Computed values

formula, symmetry, system, method, remark, result, experiment
LiBeSb, F-43m, -, r2SCAN, -, shear modulus μ 55 GPa; elastic modulus (E) 125 GPa, -
PdCu6Au5, P4/mmm, (106) surface, r2SCAN, -, surface energy 1.23 J/m^2, -
BaTaSe3, P63/mmc, -, r2SCAN, -, calculated density 6.91 g/cm3; energy above the convex hull of competing phases 4 meV per atom; atomization energy per atom 5.04 eV/atom; N(EF) 0.26 per eV per atom, -
Mn₈Pd₁₅Ge₈F, F-43m, -, r2SCAN, -, calculated density 9.23 g/cm3; energy above the convex hull of competing phases 103 meV per atom; atomization energy per atom 4.21 eV/atom; N(EF) 0.39 per eV per atom, -
Ti3Co2, P4/mmm, dilute Cu solute, r2SCAN, -, solution energy of Cu -0.02 eV; heat of solution of copper at its solubility limit 0.33 eV; change in supercell volume due to one Cu atom 2.5 Å³; excess of the dissolution enthalpy at saturation over its element-referenced value 0.35 eV, -
BaPrAlTiO₆, P4mm, -, HSE06, 4f levels left out, theoretical band-gap energy 3.17 eV, -
Pd6Ge2S, P-62m, (11-21) surface, r2SCAN, -, r2SCAN molecular adsorption energy of H₂ -0.19 eV, -
Sr₄Th₃Sn₂As₈, P-3m1, -, HSEsol, -, magnetic moment per atom 0.00 μB per atom, -
K₂LiGdH₆, Fm-3m, (111) surface plane, r²SCAN+rVV10, perhaps lowered by a distortion, surface energy 0.37 J/m^2, -
Sc2RhAu2, I4/mmm, -, r2SCAN, -, magnetic moment per atom 0.00 μB per atom, -
LiCuO2, P21/c, -, r²SCAN+U, -, Wulff-averaged surface energy 0.98 J/m^2; fraction of the Wulff shape covered by the predominant {hkl} family 36 %; equilibrium morphology flatness 1.7; elongation of the Wulff polyhedron 1.22; formation energy of a 5 nm nanoparticle -1.155 eV/atom, -
bismuth phosphate, P2₁/m, -, r²SCAN+rVV10, -, mean atomic volume 13.3 Å3/atom, volume = 13.44 Å³/atom (diffraction)
ZrTa2SnC2, R-3m, -, r2SCAN, -, ΔEf -0.66 eV/atom, -
TiCoGe, F-43m, (110) surface, r2SCAN, -, work function 4.18 eV, -
Si₂O₃Cl₂, I-42d, -, HSE06, -, theoretical smallest direct gap 7.49 eV, -
Sc₂PtGe, P2₁/m, -, r2SCAN, -, mean atomic volume 19.1 Å3/atom, -
La₁₂ThAl₃N₆, P4/mmm, -, r2SCAN, -, mean atomic volume 24.6 Å3/atom, -
strontium iodide, P4₂/mnm, -, HSE06, -, magnetic moment per atom 0.00 μB per atom, -
Ba₆LaO₇, I4/mmm, -, SCAN, -, magnetic moment per atom 0.00 μB per atom, -
V15RhB16, Pmm2, -, r2SCAN, -, magnetic moment per atom 0.00 μB per atom, -
Sc₄ZrNb₃Al₆, P6mm, (11-21) surface plane, r2SCAN, -, surface energy 1.83 J/m^2, -
tin diselenide, Pnma, -, r²SCAN+rVV10, -, mean atomic volume 26.2 Å3/atom, SnSe2 (P-3m1): volume = 25.74 Å³/atom (diffraction)
Lu2W3O12, Pbcn, -, HSE06, -, theoretical band-gap energy 6.29 eV, -
LiMgPt₂, Fm-3m, neutral Mg-site vacancy, r2SCAN, -, change in total supercell magnetisation on introducing a vacancy 0.00 μB, -
K₆MgTa₂(PO₄)₆, P-3, -, G0W0 from r²SCAN, -, theoretical QP gap at the G0W0 level 6.89 eV, -
Ti₂W₃N₅, C2/m, -, r2SCAN, -, magnetic moment per atom 0.00 μB per atom, -
Sr₅H₂Si₂O₈, P2₁/c, (10-3) surface plane, r2SCAN, perhaps lowered by a distortion, surface energy 0.88 J/m^2, -
Cs₄Li₃TaAs₄, I-42m, (001) surface plane, r²SCAN+rVV10, -, semilocal ionization energy 1.35 eV; electron affinity at the semilocal level -0.08 eV, -
Zr₈Al₅N₄, P6₃/m, -, r2SCAN, -, bulk elastic modulus 153 GPa, -
NbPdBe₇, R-3m, -, r²SCAN+rVV10, the magnetic order is undecided, magnetic moment per atom 0.02 μB per atom, -
CoAuO₂, P6₃/mmc, -, r²SCAN+U, -, ΔEf -0.86 eV/atom, -
La5Ta2O12, C2/m, -, PBE0, -, mean atomic volume 15.6 Å3/atom, -